First-principles data

Formula	Symmetry	Case	measured	Theory	Average volume per atom [Å³ per atom]
HfZrPt2AlBi	I-4	-2% uniaxial strain along [001]	-	DFT (r2SCAN)	21.1
TiPt₄S₄Se₆	P3m1, no. 156	-	-	rev-vdW-DF2	20.1
LiCa₂AlSe₄	I-4, no. 82	-	-	hybrid DFT (HSE06)	28.9
ordered Cd₀.₂Zn₀.₈Se₀.₆Te₀.₄	Cm, no. 8	-	-	r²SCAN+rVV10	25.7
RbCaSbCl₆	P312, no. 149	-	-	DFT (PBEsol)	33.1
wurtzite-derived Mg₂SbN₃	-	-	-	PBEsol+D3(BJ)	13.6
Ba₆Zn₂AgIn₃	Immm, no. 71	-	-	DFT (r2SCAN)	36.7
Hf2Sn3S4Se6	P3m1	-0.75% biaxial strain in the (0001) plane	-	r²SCAN+D3(BJ)	24.3
ZrTaNb₆	Amm2, no. 38	-	-	DFT (r2SCAN)	18.6
filled beta-cristobalite-type CsTaN₂	-	-	-	DFT (PBEsol)	21.8
Hg2Sn2AsSb3	C2	-	-	DFT (LDA)	31.6
CuSiP₂	I-42d, no. 122	-	-	PET-MAD-S 1.6 (machine-learned potential)	17.7
InGa3S4	R3m	-	-	PET-OMAD-S+D3(BJ) (machine-learned potential)	21.3
thoreaulite (Ta₂SnO₆)	-	external pressure of 20 GPa	Ta2SnO6 (Cc) at ambient pressure: volume 12.85 Å³/atom (diffraction)	DFT (r2SCAN)	10.6
Cd₆S₅Te	C2, no. 5	-	-	DFT (PBEsol)	26.1
Pb₃SnS₄	C2/c, no. 15	-	-	PET-OMat-S (machine-learned potential)	26.5
Y₃P₂Bi	P-3m1, no. 164	-	-	PET-OMat-S (machine-learned potential)	25.4
Sr₂Ca₃Ir₂	C2/m, no. 12	-	-	mBEEF	30.4
Sr₃TeS₆	C2/m, no. 12	-	-	hybrid DFT (HSE06)	26.7
MgAg₂SiTe₄	I-42m, no. 121	ε_[110] = -0.5%, uniaxial	-	N12	30.6
ordered Mg₀.₄Zn₀.₆S	Imm2, no. 44	ε_[010] = -0.5%, uniaxial	-	MACE-MPA-0 (machine-learned potential)	21.3
AuAg2Sn3	P63/mmc	-	-	SevenNet-0 (machine-learned potential)	23.8
FeCo₂Ni₉	P4/mmm, no. 123	external pressure of 4 GPa	-	DFT (r2SCAN)	10.5
CaZnGe	P6₃/mmc, no. 194	-	-	DFT (r2SCAN)	21.6
Cs₂SiH₆	Fm-3m, no. 225	-	-	MS2	16.9
C₈H₂₈F₆N₂O₄V₂	P-1, no. 2	external pressure of 1 GPa	-	PET-OMat-S+D3(BJ) (machine-learned potential)	8.3
Ti₄AuC₂As	P-6m2, no. 187	-	-	DFT (r2SCAN)	13.6
CaPtPdGe₂	I-4m2, no. 119	-	-	hybrid DFT (HSE06)	18.9
pyrite-type PdSe₂	-	ε_[010] = +1%, uniaxial	unstrained PdSe2 (Pbca): volume 21.20 Å³/atom (diffraction)	DFT (PBEsol)	19.4
Zr₄TaN₄	I4/m, no. 87	biaxial ε∥ = +3%, (001) plane	-	BEEF-vdW	13.7
NiRhPdGa	F-43m	+1% biaxial strain in the (001) plane	-	DFT (LDA)	12.7
ordered AlAs₀.₃₇₅Sb₀.₆₂₅	R3m, no. 160	-	-	hybrid DFT (HSE06)	26.9